HSE06@PBE run on α-PbO2-type GeO2 (Pbcn, no. 60) finished: theoretical bandgap = 3.63 eV; vs experimental value: GeO2 (amorphous): optical gap = 5.6 eV (absorption edge, fused glass)
r2SCAN meta-GGA run on SnPtMn (P42/mmc, no. 131) finished: theoretical bandgap = 0.00 eV
DFT-LDA run on ZrNb2MoN4 (P-3m1), +2% biaxial strain in the (11-20) plane finished: theoretical bandgap = 0.00 eV
r2SCAN+D3(BJ) run on Ta3W2 (Fmmm, no. 69), -3% strain along [100], no Poisson relaxation finished: theoretical bandgap = 0.00 eV
PBE0@PBE run on rock-salt NaF finished: theoretical bandgap = 9.02 eV; vs experimental value: band gap = 11.5 eV (approximate value)
DFT (PBE) run on SnZrSSe3, two-dimensional (2D) nanosheet, +1.2% uniaxial strain along the shortest lattice vector finished: theoretical bandgap = 0.00 eV
DFT (PBE) run on Zn3CdSe4 (Pmm2, no. 25), +3.6% biaxial strain parallel to (100), zero out-of-plane strain finished: theoretical bandgap = 0.54 eV; vs experimental value: Zn3CdSe4 (alloy, F-43m): band gap = 2.46 eV (film, 15 K, photoluminescence)
DFT (PBEsol) run on PdSeO3, two-dimensional (2D) nanosheet, biaxial in-plane strain ε = +3% finished: theoretical bandgap = 1.29 eV
HSE06 hybrid DFT run on SnSe2, two-dimensional (2D) nanosheet, biaxial in-plane strain ε = +1.5% finished: theoretical bandgap = 1.53 eV
AM05 run on Zn2CdS2Se (I-4m2, no. 119) finished: theoretical bandgap = 1.29 eV
DFT (PBE) run on V2ZrHf2Se10 (R3m, no. 160) finished: theoretical bandgap = 0.00 eV
HSE06@PBE run on Nb2LiNaO6 (R3, no. 146), biaxially strained by +2% in the (11-20) plane finished: theoretical bandgap = 4.96 eV
HSE06@PBE run on AlInCs2Cl6 (Fm-3m, no. 225), lattice parameters set to Cs2InAlBr6 values finished: theoretical bandgap = 4.13 eV
r2SCAN+rVV10 run on MnHfSi (P63/mmc), on the lattice of BeHfSi finished: theoretical bandgap = 0.00 eV
DFT (PBE) run on Zr3N2O3 (Cmcm, no. 63), biaxially strained by -1.2% in the (001) plane finished: theoretical bandgap = 2.75 eV
PBE0 run on Zn2SeTe (P-4m2, no. 115), biaxially strained by -0.5% in the (100) plane finished: theoretical bandgap = 2.64 eV; vs experimental value: unstrained ZnSe0.5Te0.5 (alloy, F-43m): band gap = 2.3 eV
r2SCAN+D3(BJ) run on Zn4SeTe3 (Pmm2, no. 25) finished: theoretical bandgap = 1.60 eV
rSCAN run on ScInO3 (P63/mmc), on the lattice of ScGaO3 finished: theoretical bandgap = 3.08 eV
TASK run on GaTlSe2 (I222, no. 23) finished: theoretical bandgap = 0.86 eV; vs experimental value: GaTlSe2 (C2/c): band gap = 1.93 eV
DFT (PBE) run on Zn2AgCo (P4/mmm, no. 123), biaxially strained by +0.5% in the (001) plane finished: theoretical bandgap = 0.00 eV
DFT (PBEsol) run on Co5Re3 (Pmm2, no. 25), biaxially strained by +2.4% in the (010) plane finished: theoretical bandgap = 0.00 eV
r2SCAN meta-GGA run on WGeSi (Cm, no. 8), ε_[001] = -1.6%, uniaxial finished: theoretical bandgap = 0.00 eV
HSE06@PBE run on K2HfF6 (C2/c) finished: theoretical bandgap = 9.12 eV
PBE+D3(BJ) run on TiS2 (P-3m1), on the lattice of TiSe2 finished: theoretical bandgap = 0.15 eV; vs experimental value: TiS2 (P-3m1): band gap = 0.3 eV (give or take 0.1, an indirect gap, at an unstated temperature, by angle-resolved photoemission, on a nearly stoichiometric sample)